Calculated properties

Ge7C9 (P3m1, #156) | r2SCAN meta-GGA | volume: 11 Å³ per atom
Au2CdSiTe4 (I-4, #82) | mBJ | hole mass (harmonic mean over directions): 0.164 m_e
MgHg4Se4Te (I-4m2, #119), (001) in-plane biaxial strain of +3.6% | vdW-DF2 | energy relative to the unstrained cell: 7.035 meV/atom | mean in-plane stress, positive in tension: 0.920 GPa
FePt (iron platinum) (P4/mmm, #123), constrained to the TaPt lattice | HSE06 hybrid DFT | net magnetic moment: 1.8 μB per atom [observed: unstrained FePt (P4/mmm): net moment = 1.7 μB/atom]
ScSn2TaO6 (Amm2, #38) | rev-vdW-DF2 (remark: doubtful: it includes the strain energy of another functional's geometry) | formation energy: -2.5 eV per atom
GaBAsSb (Cc) | DFT-LDA (remark: doubtful: the gap is so narrow that the bands may be inverted) | hole mass (harmonic mean over directions): 0.133 m_e
Cu2HgSiS2Se2 (Fmm2) | DFT (PBEsol) | volume: 20 Å³ per atom
CaLaIr (I4mm, #107), constrained to the CaLaNi lattice | WC (remark: doubtful) | density of states within about 0.2 eV of the Fermi level: 0.679 states/eV per atom | mean Fermi velocity: 2.257 10⁵ m/s
ZrRuNiZn (Pmmm, #47) | r2SCAN meta-GGA | electron-phonon coupling constant λ: 0.119 | electrons' mean free path at 300 K: 22.20 nm
Ti3TaN (Pm-3m, #221) | DFT (PBEsol) | Poisson's ratio (Hill average): 0.286 | longitudinal speed of sound in a polycrystal: 6.324 km/s | transverse speed of sound in a polycrystal: 3.460 km/s | elastic Debye temperature: 475.8 K
alpha-nitrogen (N), under 2 GPa pressure | DFT-LDA | calculated band gap: 6.4 eV [observed: N2 (Pa-3): optical gap = 8.5 eV (film, 6 K, VUV absorption)]
YMoN3 (Ama2, #40), (010) in-plane biaxial strain of -0.75% | HSE06 hybrid DFT | calculated band gap: 2.0 eV
Y4Lu2WO12 (P-1, #2) | r2SCAN meta-GGA | mean distance from Lu to its 7 nearest neighbours: 2.329 Å
NaAu (Cmcm) | r2SCAN meta-GGA | formation energy: -0.3 eV per atom
Mg2HgZnS4 (P-4m2) | DFT (PBEsol) | hole mass (harmonic mean over directions): 0.493 m_e | shear modulus (Hill average): 19.67 GPa | Young's modulus (Hill average): 53.42 GPa | elastic constant C11: 97.07 GPa | elastic constant C12: 36.86 GPa
MnNi2Ga (P4/mmm) | r2SCAN-L | density of states within about 0.2 eV of the Fermi level: 0.404 states/eV per atom | mean Fermi velocity: 4.614 10⁵ m/s | spin polarisation near the Fermi level: -31.19 % | largest spin moment on one atom: 3.565 μB [observed: MnNi2Ga (tetragonal martensite): ordered moment = 2.83 μB (for Mn, extrapolated to 0 K by fit, polarised neutron scattering)]
ordered WSe1.5Te0.5 (P3m1, #156), (0001) in-plane biaxial strain of -1.5% | rVV10 | energy relative to the unstrained cell: 6.169 meV/atom | mean in-plane stress, positive in tension: -2.986 GPa
Cu3AuZn4 (P4/mmm, #123) | r2SCAN+SOC | volume: 13 Å³ per atom
rutile VO2 (P42/mnm) | SOGGA | volume: 10 Å³ per atom [observed: volume = 9.77 Å³/atom (diffraction)]
ordered Mg0.75Zn0.25O (I-42m, #121) | SOGGA | calculated band gap: 2.6 eV
NaBrF2 (P6_3/mmc, #194) | DD-RSH-CAM | calculated band gap: 6.1 eV
GaNbO4 (F-43m) | r2SCAN+D3(BJ) (remark: doubtful) | mean electron effective mass: 0.81 electron masses
CuNbGe (I4/mmm, #139) | HSE06 hybrid DFT | volume: 15 Å³ per atom
Ba4Zn3HgAs4 (P1, #1) | PBE0 | calculated smallest direct gap: 1.789 eV